Task: estimate the Stillinger-Weber (force field) result for ZnTe (space group F-43m) (+2.4% biaxial strain in the (001) plane, other dimensions held).
Answer: softest optical mode frequency at q = 0 (negative if unstable) 266.6 cm^-1

Task: estimate the r²SCAN result for Bi1 Na1 O6 Ti2 (space group R3) (uniaxial [0001] strain of +1.6%).
Answer: softest optical mode frequency at q = 0 (negative if unstable) 92.73 cm^-1, mean electronic dielectric constant ε∞ 5.810, isotropically averaged refractive index n(λ → ∞) 2.410 and optical anisotropy Δn (ne − no) -0.226
As measured, Na0.5Bi0.5TiO3 (alloy, R3c) has a refractive index of 2.346 (film, at 2066 nm, ellipsometry).

Q: What does PET-OMat-S (machine-learned potential) give for Ga2 Mn1 O6 Si1 (space group P-6m2)?
A: The softest optical mode frequency at q = 0 (negative if unstable) is -76.96 cm^-1.

Task: estimate the revPBE result for SC16 GaAs (pressure: 4 GPa) (remark: doubtful).
Answer: softest optical mode frequency at q = 0 (negative if unstable) 63.29 cm^-1

Q: What does GGA-PBEsol give for Pd3Au (space group Pm-3m) (on the lattice of Ag3Au)?
A: The softest optical mode frequency at q = 0 (negative if unstable) is 102.4 cm^-1.

Q: What does GGA-PBEsol give for Al1 N4 Sc1 Y2 (space group P2/m)?
A: The softest optical mode frequency at q = 0 (negative if unstable) is 49.14 cm^-1.

Q: What does SevenNet-0 (machine-learned potential) give for Hg1 Li1 Na1 (space group P-6m2) (lattice fixed to that of NaAuHg)?
A: The softest optical mode frequency at q = 0 (negative if unstable) is -54.08 cm^-1.

Q: What does PBE+D3(BJ) give for tetragonal PbO?
A: The softest optical mode frequency at q = 0 (negative if unstable) is 80.92 cm^-1.

Q: What does SevenNet-l3i5 (machine-learned potential) give for tetragonal SiS2?
A: The softest optical mode frequency at q = 0 (negative if unstable) is 104.1 cm^-1.

Task: estimate the PET-MAD-S 1.6 (machine-learned potential) result for Cd5 Hg1 Se2 Te4 (space group P3m1).
Answer: softest optical mode frequency at q = 0 (negative if unstable) 10.68 cm^-1

Task: estimate the GGA-PBE result for B19′ NiTi (biaxially strained by -4.5% in the (010) plane, cell otherwise fixed).
Answer: softest optical mode frequency at q = 0 (negative if unstable) 160.9 cm^-1

Task: estimate the GGA-PBE result for Ca1 O4 Se1 (space group I41/a) (lattice fixed to that of CaMoO4).
Answer: softest optical mode frequency at q = 0 (negative if unstable) 132.7 cm^-1, mean electronic dielectric constant ε∞ 3.271, isotropically averaged refractive index n(λ → ∞) 1.809 and optical anisotropy Δn (ne − no) -0.030